Experimentally, MnSiN2 (Pna21) has a band gap of 3.5 eV (powder, diffuse reflectance). At the DFT (PBEsol) level, monoclinic manganese silicon nitride (space group #8) shows a calculated band-gap energy of 0.00 eV.
At the DFT-LDA level, WMoN2 (space group P3m1) (-1.5% biaxial strain in the (10-10) plane, other dimensions held) shows a DOS within ~0.2 eV of EF of 0.327 states/eV per atom.
At the TPSS level, V3Co (space group Pm-3n) shows a calculated band-gap energy of 0.00 eV.
According to DFT (PBEsol), orthorhombic RuRhPtNi (space group #47) has a mass per unit volume of 14.44 g/cm^3, an average distance from each atom to its closest neighbor of 2.638 angstrom, an a-axis lattice constant of 3.727 angstrom, a unit cell dimension b of 3.735 angstrom, a length of lattice vector c of 3.781 angstrom and a Rh-site bond length averaged over the 12 nearest neighbours of 2.650 angstrom.